Computed values

Compound; Symmetry; System; lab value; Theory; Remark; ΔHf [eV atom⁻¹]
LiNi2Tl; P63/mmc; -; -; SevenNet-l3i5 (machine-learned potential); -; 0.05
Hf3Ti2MoN6; Pm; -; -; r²SCAN; doubtful: it includes the strain energy of another functional's geometry; -1.71
WNbAl6; C2/m; -; -; PET-OMat-S (machine-learned potential); -; -0.28
BaCuNiP2; I-4m2; -; -; GGA-PBE; -; -0.64
BaO; P4/nmm; -; BaO (cubic, Fm-3m): formation enthalpy = -558.1 kJ/mol (293 K); SevenNet-0 (machine-learned potential); -; -2.41
YGa4N5; R-3m; -; -; SevenNet-0 (machine-learned potential); -; -0.33
WVN2; P3m1; -; -; PET-OMat-S (machine-learned potential); -; -0.75
CoAu2InBi; P3m1; -; -; SevenNet-l3i5 (machine-learned potential); -; 0.17
Ag2YPS4; C2/m; -; -; GGA-PBEsol; -; -0.64
TaVWN3; Amm2; -; -; vdW-DF-cx; doubtful: it includes the strain energy of another functional's geometry; -1.24
PdNiGeSi; Pmn21; -; -; rSCAN; doubtful: it includes the strain energy of another functional's geometry; -0.35
CdZn2Te3; P63mc; -; -; GGA-PBEsol; -; -0.37
AsNbO4; Cmmm; -; -; SevenNet-0 (machine-learned potential); -; -1.77
WSeO6; Pmma; -; -; GGA-PBE; -; -1.03
4H-ZnS; P63mc; started as P63mc (form 2); ZnS (F-43m): formation enthalpy = -206.1 kJ/mol, or -1.068 eV/atom; MACE-MPA-0 (machine-learned potential); -; -0.81
SnSi6C7; R3m; -; -; GGA-PBEsol; -; -0.04
ordered Ga0.5Al0.5; R-3m; -; -; GGA-PBEsol; -; 0.02
LaTaO4; P-4m2; -; -; r²SCAN; doubtful: it includes the strain energy of another functional's geometry; -3.14
Cs2PbCdBr6; P4/mmm; -; -; PET-OMat-S (machine-learned potential); -; -1.40
TaWO4; Pmn21; -; -; LDA; doubtful: it includes the strain energy of another functional's geometry; -2.76
K3MnF6; P-1; -; -; PBE+U; -; -3.00
Co3Bi2S2; C2/m; -; -; WC; -; -0.26
TaW2Mo2; I4/mmm; -; -; MACE-MPA-0 (machine-learned potential); -; -0.08
Mo4MnFeB4; P4/m; -; -; LDA; doubtful: it includes the strain energy of another functional's geometry; -0.52
Mg4As2S; P3m1; -; -; SevenNet-0 (machine-learned potential); -; -0.63
PbSi5Ge6; Cm; -; -; vdW-DF-cx; -; 0.12
TmCo4C; P6/mmm; -; -; GGA-PBE; -; -0.18
ScYO3; R3c; -; -; LDA; doubtful: it includes the strain energy of another functional's geometry; -3.90
HfCr8B12; Immm; -; -; GGA-PBE; -; -0.48
MgBe2Zn3Se6; P31m; -; -; GGA-PBE; doubtful: it includes the strain energy of another functional's geometry; -0.78
Mo6AlGa; Pm-3; -; -; SCAN; doubtful: it includes the strain energy of another functional's geometry; -0.22
MgTl2C2; P-3m1; -; -; PET-OMat-S (machine-learned potential); -; 1.25